Calculated properties

- Ni2ZnGa, (110)-oriented film, thickness of about 8 Å, with substitution of the outermost Ga by Si: DFT (PBE) calculated band gap 0.00 eV
- Ga4TeSeS2 (P3m1, no. 156), neutral vacancy on the S sublattice (site 1 of 2), 32-atom simulation cell, with respect to the elemental phases: DFT (r2SCAN) (remark: doubtful: it includes the strain energy of another functional's geometry) E_f 3.52 eV
- (111) germanium-I surface, H-capped slab of thickness 16.4 Å: DFT (PBE) (remark: doubtful: the gap is so narrow that the bands may be crossed or inverted) calculated band gap 0.13 eV
- (11-20) barium sulfide surface (P63/mmc, no. 194), 10.9 Å thin film: DFT (PBE) E_vac − E_CBM 2.20 eV [experiment: BaS (cubic, Fm-3m): electron affinity = 0.84 eV (800 K)]
- InGaAlP3 (P3m1), (11-20) surface, 6.0 Å film: PET-OMAD-S+D3(BJ) (machine-learned potential) surface energy per unit area 1.12 J/m²
- Ca4PBiO (I4mm, no. 107), neutral vacancy on the P sublattice, 35-atom simulation cell, with respect to the elemental phases: vdW-DF-cx (remark: doubtful: it includes the strain energy of another functional's geometry) E_f 4.59 eV
- zinc-blende GaP (F-43m), (110) surface, 9.7 Å film: LAK (remark: doubtful: it includes the strain energy of another functional's geometry) surface energy per unit area 0.93 J/m² [experiment: surface energy = 1.9 J/m² (zinc-blende, (110) face)]
- barium zirconate (I4/mcm, no. 140): MACE-MPA-0+D3(BJ) (machine-learned potential) formation energy per atom -3.47 eV per atom [experiment: BaZrO3 (cubic, Pm-3m): formation enthalpy = -1769 kJ/mol (298 K)]
- Zr3Ru3VSi2 (P-62m), (10-10) surface, 22.9 Å film: DFT (r2SCAN) vacuum work function 3.45 eV
- (010) V2HfTa2C5 surface (Imm2, no. 44), 6.6 Å thin film: DFT (PBE) average nearest-neighbor distance ⟨dNN⟩ 2.123 angstrom, slab thickness between the outermost nuclei 4.569 angstrom, minimum interatomic distance 1.987 angstrom
- Zr2Ga (I4/mcm), neutral Ga-on-Zr antisite, 24-atom cell: DFT (PBE) D(E) averaged from about 0.4 eV below to about 0.4 eV above EF 0.963 states/eV per atom
- (10-11) GaAlO3 surface (R-3, no. 148), 8.1 Å thin film: DFT (PBEsol) average nearest-neighbor distance ⟨dNN⟩ 1.808 angstrom, slab thickness between the outermost nuclei 7.892 angstrom, minimum interatomic distance 1.738 angstrom
- SrSbSe3 (R-3, no. 148), free-standing 2D crystal, 2L: rev-vdW-DF2 E_vac − E_CBM 4.77 eV
- GeSSe (Cc, no. 9), Ga replacing Ge, dopant: Ga, 25%: DFT (PBE) net μ_spin per cell 1 μ_B, highest spin moment of any atom 0.187 μ_B
- α-zirconium monosilicide (Pnma, no. 62): DFT (PBEsol) average volume per atom 17.3 Å^3/atom [experiment: volume = 17.41 Å³/atom (diffraction)]
- (001) Sn4Ge3 surface (C2/m, no. 12), 6.2 Å thin film: DFT (PBE) vacuum work function 4.06 eV